Calculated properties

Within DFT (PBE), Ti3NbC4 (Pm-3m) is found to have an electronic density of states near the Fermi level (within about 0.4 eV) of 0.246 states/eV per atom. Ba2ZrTiO6 (P4/mmm) was studied in MACE-MPA-0+D3(BJ) (machine-learned potential), where its formation energy equals -3.38 eV atom⁻¹. Within DFT (PBE), a Ge dopant on a P site (Ge_P) in VPO₅ (C2/m) (site fraction 1/4) (remark: doubtful: the moment doesn't fit the electron count, so bands are partly filled on this k-mesh) is found to have a total spin magnetic moment of the cell of 0.603 μ_B and a largest local spin magnetic moment μ_spin of 0.071 μ_B. ordered ZnS₀.₆Se₀.₂Te₀.₂ (Imm2) was studied in Stillinger-Weber (force field) (remark: without LO-TO splitting), where its top zone-centre optical mode equals 452 cm-1. A (100) slab of NaAg₄Br₅ (C2/m) (6.0-Å-thick slab) was studied in DFT-LDA (remark: doubtful: it includes the strain energy of another functional's geometry), where its surface energy σ equals 0.32 J m⁻². Within DFT (PBEsol), K₂GeAs₂ (Ibam) is found to have a lattice parameter a of 6.943 Å, a lattice constant b of 13.27 Å and a unit-cell parameter c of 6.549 Å. Measurements on K2GeAs2 (Ibam) find a = 7.028, b = 13.292, c = 6.548 Å (diffraction, on the paper's own axes). The (001) surface of TaNb4N5 (I4/m) (4.3 Å film) was studied in DFT (PBEsol), where its work function equals 3.12 eV. Within DFT (PBEsol), the (0001) surface of corundum-type In2O3 (R-3c) (4.9 Å film) is found to have an E_vac − E_VBM of 5.65 eV. Measurements on In2O3 (Ia-3) find an ionisation energy of 8.15 eV. A film, in (0001) orientation, of Ru (about 9 Å thick, with iron in place of the outermost ruthenium) was studied in DFT (PBE), where its work function equals 4.43 eV. Within HSEsol, a film, in (001) orientation, of YbTe (~12 Å thick) is found to have a conduction band minimum below the vacuum level of 3.29 eV. Within HSE06@PBE, a (110) slab of zincblende Si₀.₅Ge₀.₅ (21.8-Å-thick slab passivated with hydrogen) is found to have a calculated bandgap energy of 1.36 eV. When Si0.5Ge0.5 (alloy, amorphous) is measured, the optical gap is 1.43 eV (film, hydrogenated a-Si,Ge:H, about 50 at.% Ge, magnetron sputtered, Tauc plot). A nanosheet of GeP (C2/m) (1-layer) was studied in optB86b-vdW, where its E_vac − E_VBM equals 5.72 eV. TaWO₄ (Cmmm) was studied in DFT-LDA, where its electronic density of states near the Fermi level (within about 0.2 eV) equals 0.431 states/eV per atom. TaMo₂C₃ (P6̄m2) was studied in DFT (r2SCAN), where its electronic density of states near the Fermi level (within about 0.4 eV) equals 0.381 states/eV per atom. Within PET-OMat-S (machine-learned potential), a (010) slab of orthorhombic Ni₂Si (7.4-Å-thick slab) is found to have a surface energy σ of 2.01 J m⁻². TiHf₂C₂N (I4mm) was studied in DFT (PBEsol), where its electronic density of states near the Fermi level (within about 0.4 eV) equals 0.238 states/eV per atom. Within WC, a (112̄0) slab of wurtzite AlP (11.6-Å-thick slab) (remark: doubtful: it includes the strain energy of another functional's geometry) is found to have a surface energy σ of 0.90 J m⁻². A film, in (100) orientation, of TiO₂ (~9 Å thick) was studied in DFT (PBE), where its lattice parameter a equals 2.965 Å, its lattice constant b equals 4.646 Å, its average nearest-neighbour interatomic distance equals 1.856 Å and its thickness t measured between outermost atomic centres equals 8.920 Å. In₄AlGaP₃As₃ (Cm) was studied in HSE03 (remark: doubtful: it includes the strain energy of another functional's geometry), where its ΔH_mix relative to In₄Ga₂P₃As₃ (P1) and In₄Al₂P₃As₃ (P1) equals -2.090 meV per atom. ordered Sn₀.₂₅Ge₀.₂₅Si₀.₅O₂ (C2) was studied in SevenNet-0 (machine-learned potential), where its isotropic aggregate V_S equals 2.736 km s⁻¹ and its elastic-constant Debye temperature T_D equals 349.1 K. Within optB88-vdW, Si₂CGe (Cm) (+2% biaxial strain in the (101̄0) plane, indexed on the ordered cell) is found to have an electronic density of states near the Fermi level (within about 0.4 eV) of 0.230 states/eV per atom. A neutral C-on-N antisite in Ta4CN (P-3m1) (24-atom cell, from the pure elements) was studied in SCAN (remark: doubtful: it includes the strain energy of another functional's geometry), where its E_f equals 0.54 eV. Ca2PbSnO6 (C2/m) was studied in HSE06@PBE, where its calculated bandgap energy equals 2.02 eV. A neutral S interstitial in InGa3Se3S (P3m1) (32-atom cell, from the pure elements) was studied in rev-vdW-DF2 (remark: doubtful: it includes the strain energy of another functional's geometry), where its E_f equals 0.02 eV. Within DFT (r2SCAN), TaNb5N6 (Cm) is found to have a lattice parameter a of 12.30 Å, a lattice constant b of 2.966 Å and a unit-cell parameter c of 7.591 Å. A (100) slab of ordered In₀.₄Al₀.₆P (Imm2) (6.0-Å-thick slab) was studied in DFT (PBE) (remark: doubtful: it includes the strain energy of another functional's geometry), where its surface energy σ equals 0.82 J m⁻². Within PW91, ordered Hf₀.₅Zr₀.₅Br₄ (P2) (remark: doubtful: it includes the strain energy of another functional's geometry) is found to have a formation energy of -1.55 eV atom⁻¹. Within rev-vdW-DF2, a nanosheet of CdMnCl₄ (C2/m) (1-layer) (remark: doubtful) is found to have a hole effective mass (harmonic mean over directions) of 1.452 mₑ. Within PET-OMat-S (machine-learned potential), the neutral Sn vacancy (V_Sn) (next to 3 S and 3 Te) in Sn₃STe₂ (P3̄m1) (24-atom cell, μ_i = μ_i(pure element)) is found to have an E_f of 0.50 eV. Neutral antisite Si on the Ni sublattice (Si_Ni) in CoNiSi₄ (R3̄m) (24-atom cell, μ_i = μ_i(pure element)) was studied in DFT (PBEsol), where its E_f equals 3.12 eV. PtPd₃Ge₂Si₂ (Pm) was studied in SCAN, where its electronic density of states near the Fermi level (within about 0.4 eV) equals 0.249 states/eV per atom. A (112̄0) slab of B₂NP (R3m) (8.7-Å-thick slab) was studied in HSE06@PBE, where its calculated minimum direct band gap equals 1.869 eV.